Calculated properties

With PET-MAD-S 1.6 (machine-learned potential), we obtain for Pt<sub>3</sub>Ag<sub>2</sub> [C2/m] an E<sub>form</sub> of 0.05 eV per atom. Calculations on GeBi<sub>2</sub>Te<sub>4</sub> [R3m] with vdW-DF-C09 (remark: doubtful: it includes the strain energy of another functional's geometry) yield an E<sub>form</sub> of -0.19 eV per atom. In the lab, GeBi2Te4 (R-3m) shows a formation enthalpy of -0.2218 eV/atom (powder, 298 K, EMF of concentration cells). With SevenNet-0 (machine-learned potential), we obtain for Sr2ZrTiO6 [P4/mmm] an E<sub>form</sub> of -3.19 eV per atom. With PBE+D3(BJ), we obtain for a sheet of NbMoSe4 [Pmma] (1 layer) an E<sub>form</sub> of -0.63 eV per atom. Calculations on Ti<sub>3</sub>IrSi<sub>4</sub> [Pm] with TPSS (remark: doubtful: it includes the strain energy of another functional's geometry) yield an E<sub>form</sub> of -0.68 eV per atom. Calculations on LuIn<sub>3</sub>Al<sub>4</sub>O<sub>12</sub> [R3] with DFT (PBEsol) yield an E<sub>form</sub> of -2.61 eV per atom. Calculations on BaSrTi2O6 [R3m] with RPBE yield an E<sub>form</sub> of -2.94 eV per atom. With SevenNet-l3i5 (machine-learned potential), we obtain for SnGeSi<sub>4</sub>O<sub>12</sub> [C2] an E<sub>form</sub> of -2.33 eV per atom. With PBE+D4, we obtain for Bi<sub>3</sub>Se<sub>4</sub> [R-3m] (remark: doubtful: it includes the strain energy of another functional's geometry) an E<sub>form</sub> of -0.33 eV per atom. Experiment gives it a formation enthalpy of -204.5 kJ/mol (powder, 298 K, EMF of concentration cells). With SevenNet-0 (machine-learned potential), we obtain for ordered Hf<sub>0.25</sub>Zr<sub>0.75</sub>O<sub>2</sub> [P1] an E<sub>form</sub> of -3.43 eV per atom. With r2SCAN meta-GGA, we obtain for Au<sub>2</sub>As<sub>2</sub>P [C2/m] an E<sub>form</sub> of -0.04 eV per atom. Calculations on InGa<sub>2</sub>N<sub>3</sub> [Cmc2<sub>1</sub>] with PET-OMat-S (machine-learned potential) yield an E<sub>form</sub> of -0.29 eV per atom. With DFT (PBE), we obtain for InVO4 [Cmcm] an E<sub>form</sub> of -2.07 eV per atom. Calculations on SiGe<sub>3</sub>N<sub>4</sub>O<sub>2</sub> [P1] with DFT (PBE) yield an E<sub>form</sub> of -0.78 eV per atom. With PET-MAD-S 1.6 (machine-learned potential), we obtain for Ga3Al2As4Sb [R3m] an E<sub>form</sub> of -0.42 eV per atom. Calculations on LuCuNI [P3m1] with PET-OMAD-S (machine-learned potential) yield an E<sub>form</sub> of -0.78 eV per atom. With MACE-MPA-0 (machine-learned potential), we obtain for YSc<sub>2</sub>In<sub>2</sub>N<sub>5</sub> [I4mm] an E<sub>form</sub> of -0.97 eV per atom. Calculations on MgPb4SnS6 [P2/m] with DFT (PBEsol) (remark: doubtful: it includes the strain energy of another functional's geometry) yield an E<sub>form</sub> of -0.65 eV per atom. Calculations on a sheet of ordered InSe<sub>0.5</sub>S<sub>0.5</sub> [P2<sub>1</sub>/m] (thickness 1 layer) with PET-MAD-S 1.6+D3(BJ) (machine-learned potential) yield an E<sub>form</sub> of -0.55 eV per atom. Calculations on In<sub>3</sub>Ga<sub>2</sub>As<sub>3</sub>Sb<sub>2</sub> [R3m] with DFT (PBEsol) yield an E<sub>form</sub> of -0.14 eV per atom. Calculations on Ni<sub>2</sub>Ge [P6<sub>3</sub>/mmc] with PET-OMat-S (machine-learned potential) yield an E<sub>form</sub> of -0.28 eV per atom. In experiments on Ni2Ge (Pnma), the formation enthalpy is -26.3 kcal/mol, or -0.38 eV/atom (298 K). With DFT (PBEsol), we obtain for TaRu3 [Pm-3m] an E<sub>form</sub> of -0.17 eV per atom. With r2SCAN meta-GGA, we obtain for YNbO<sub>4</sub> [P2/c] (remark: doubtful: it includes the strain energy of another functional's geometry) an E<sub>form</sub> of -3.52 eV per atom. With r2SCAN meta-GGA, we obtain for LuAsS<sub>4</sub> [I4<sub>1</sub>/amd] an E<sub>form</sub> of -0.91 eV per atom.